First-principles data

DFT-PBEsol gives ZnIn2TiO6 (R3) an atomic volume of 11.5 Å³ per atom.
PET-MAD-S 1.6 (machine-learned potential) gives SnZnS2 (#164) an atomic volume of 20.3 Å³ per atom.
DFT-PBEsol gives Pb7Se6Te (#160) an atomic volume of 37.4 Å³ per atom.
vdW-DF3-opt1 predicts that InAl3N2As2 (#156) (5 GPa) has an atomic volume of 16.8 Å³ per atom.
DFT-r2SCAN predicts that Rb4AuI3 (#65) has an atomic volume of 48.7 Å³ per atom.
DFT-HSE06 gives FrBiN2 (Fd-3m) an atomic volume of 26.0 Å³ per atom.
SCAN+rVV10 gives MgIn2P2 (#194) an atomic volume of 22.4 Å³ per atom.
DFT-PBEsol gives CaV2PdO8 (#147) an atomic volume of 13.5 Å³ per atom.
DFT-PBEsol gives α-Ge an atomic volume of 22.9 Å³ per atom. In experiments on it, the volume is 22.64 Å³/atom (298 K, diffraction).
DFT-r2SCAN gives wolframite-type ScTaO4 an atomic volume of 11.7 Å³ per atom.
DFT-r2SCAN predicts that Sc3FeO (#221) has an atomic volume of 16.5 Å³ per atom.
PET-OMat-S (machine-learned potential) gives Cd3Hg2Zn2Te7 (R3m) an atomic volume of 34.6 Å³ per atom.